Simulation summary

According to r2SCAN+rVV10, BaYCuS3 (Cmcm) has a computed minimum vertical gap between the valence and conduction bands of 1.57 eV.

At the HSE06 level, SrRh$_{2}$O$_{4}$ (No. 62) shows a computed minimum vertical gap between the valence and conduction bands of 2.48 eV.

According to r2SCAN+U, LaCu2O4 (C2/c) has a computed minimum vertical gap between the valence and conduction bands of 0.43 eV.

At the HSE06 level, CuPO$_{4}$ (No. 15) shows a computed minimum vertical gap between the valence and conduction bands of 2.27 eV.

According to HSE06, LiGaS$_{2}$ (No. 33) has a computed minimum vertical gap between the valence and conduction bands of 4.24 eV. When LiGaS2 (Pna21) is measured, the band gap is 4.15 eV.

According to HSE06, Bi2 Ce1 O4 Se1 (P4/mmm, No. 123) has a computed minimum vertical gap between the valence and conduction bands of 1.50 eV.

According to HSE06, TbScO$_{3}$ (No. 62) (remark: 4f levels left out) has a computed minimum vertical gap between the valence and conduction bands of 6.34 eV. Measurements on TbScO3 (Pnma) find a band gap of 5.61 eV (film, ellipsometry).

According to r2SCAN, K2ZrGe2O7 (C2/c) has a computed minimum vertical gap between the valence and conduction bands of 4.84 eV.